DFT results

1. AgNiCoO4 [P-1]: r2SCAN energy of formation -0.95 eV/atom
2. Heusler alloy GeRu₂Ti: r2SCAN+rVV10 net moment 0.00 μB/atom
3. monoclinic CoO₄Rh₂ [P2₁/m, #11]: r2SCAN+U density 7.52 g/cm³, energy above competing phases 176 meV/atom
4. orthorhombic Bi₈Ni₈O₂₃ [Pmn2₁, #31]: r2SCAN energy of formation -1.13 eV/atom
5. rhombohedral MgSSe (011̄5) [R3m, #160]: r2SCAN+rVV10 surface energy 0.56 J/m2
6. monoclinic O₂SbTl [C2/c, #15]: r2SCAN+rVV10 volume 19.9 Å³/atom
7. tetragonal BBe₄C [P4/mmm, #123]: r2SCAN volume 7.3 Å³/atom
8. monoclinic HfO₇P₂ [P2₁/c, #14]: r2SCAN volume 14.3 Å³/atom
9. BaCoO2 [P3121], temperature: 300: Boltzmann equation in PET-OMat, on a structure that the potential relaxed and DFT didn't share of the lattice thermal conductivity that is tunnelling between modes at 300 K by the Boltzmann equation in a learned potential 15.00 %, share of the heat-carrying phonons' scattering that is by four-phonon collisions at 300 K by the Boltzmann equation in a learned potential 13.0 %, free path beyond which half of the heat is carried at 300 K by the Boltzmann equation in a learned potential 28.4 nm, lattice thermal conductivity along a at 300 K by the Boltzmann equation in a learned potential 1.76 W/(m K), lattice thermal conductivity along b at 300 K by the Boltzmann equation in a learned potential 1.76 W/(m K), lattice thermal conductivity along c at 300 K by the Boltzmann equation in a learned potential 2.22 W/(m K)
10. orthorhombic HfO₄Ti [Pca2₁, #29]: r2SCAN calculated band gap 3.40 eV; vs measured: HfO4Ti (orthorhombic, Pbcn): optical gap = 3.42 eV (film, annealed, indirect allowed transition, XPS Hf:Ti 0.38:0.62, optical absorption)
11. triclinic AsCuGaGeP₃Si [P1, #1]: r2SCAN with the gap of HSE06, with independent particles highest principal refractive index at 1550 nm 3.48
12. Er7In9O24 [R-3]: HSE06 (remark: 4f levels left out) calculated band gap 3.52 eV
13. tetragonal Be₂SSe [I4̄2d, #122], temperature: 300: r2SCAN lattice thermal conductivity along c at 300 K by the Boltzmann equation in r2SCAN 60.96 W/(m K)
14. HfTiNb4 [P4/mmm], (001) surface: r2SCAN surface energy 1.85 J/m2
15. hexagonal B₈MgSc₃ [P6/mmm, #191]: r2SCAN shear modulus 185 GPa, Young's modulus 416 GPa
16. monoclinic HfMgO₆Y₂ [P2₁/c, #14]: HSE06 calculated band gap 6.41 eV
17. ScPtIn [P-62m], (30-32) surface: r2SCAN surface energy 1.27 J/m2
18. cubic CuLiTe (210) [F4̄3m, #216]: r2SCAN surface energy 0.31 J/m2
19. orthorhombic BaGeHgSr [Imma, #74]: r2SCAN density 6.22 g/cm³, energy above competing phases 42 meV/atom, cohesive energy 2.66 eV/atom, states at Fermi level 0.45 per eV per atom
20. monoclinic Br₄Cl₂GeHf [Cm, #8]: r2SCAN bulk modulus 4 GPa
21. hexagonal InNi₃Sn₂ [P6/mmm, #191]: r2SCAN bulk modulus 125 GPa
22. tetragonal Bi₃In₄Sb [P4mm, #99]: r2SCAN+rVV10 density 8.32 g/cm³, energy above competing phases 55 meV/atom, cohesive energy 2.65 eV/atom, states at Fermi level 0.254 per eV per atom
23. Li2AgPO4 [Pmn21]: G0W0 from r2SCAN electrons' onset of fast impact ionisation by G0W0 12.6 eV, calculated band gap by G0W0, as the ionisation rates use it 5.05 eV, holes' onset of fast impact ionisation by G0W0 19.7 eV, lifetime of electrons 15 eV above the conduction bottom by G0W0 3.13 fs
24. monoclinic CdI₆Zn₂ [Pc, #7]: r2SCAN+rVV10 energy of formation -0.66 eV/atom
25. tetragonal BeTe₂Zn [P4̄m2, #115], temperature: 300: Boltzmann equation in PET-MAD, on a structure that the potential relaxed and DFT didn't share of the lattice thermal conductivity that is tunnelling between modes at 300 K by the Boltzmann equation in a learned potential 0.00 %, share of the heat-carrying phonons' scattering that is by four-phonon collisions at 300 K by the Boltzmann equation in a learned potential 12.0 %, free path beyond which half of the heat is carried at 300 K by the Boltzmann equation in a learned potential 159.2 nm, lattice thermal conductivity along a at 300 K by the Boltzmann equation in a learned potential 23.62 W/(m K), lattice thermal conductivity along b at 300 K by the Boltzmann equation in a learned potential 23.62 W/(m K), lattice thermal conductivity along c at 300 K by the Boltzmann equation in a learned potential 20.88 W/(m K)
26. orthorhombic Bi₁₁La₁₃O₂₄Se₁₂ [Amm2, #38]: HSE06 energy of formation -2.20 eV/atom
27. SiO2 [Cc]: PBEsol energy of formation -2.85 eV/atom; vs measured: formation enthalpy = -907.4 kJ/mol (298.15 K, assessed thermochemical data)
28. tetragonal CuN₃ [I4₁/amd, #141]: HSE06+D3 net moment 0.00 μB/atom
29. TlSb2I3 [C2/m]: r2SCAN+rVV10 volume 38.9 Å³/atom
30. hexagonal C₂CrTc₂ [P6₃/mmc, #194]: r2SCAN shear modulus 227 GPa, Young's modulus 562 GPa
31. cubic AlBe₄Pt (111) [F4̄3m, #216]: r2SCAN surface energy 1.51 J/m2
32. rhombohedral CSc [R3̄c, #167]: PBEsol energy of formation -0.44 eV/atom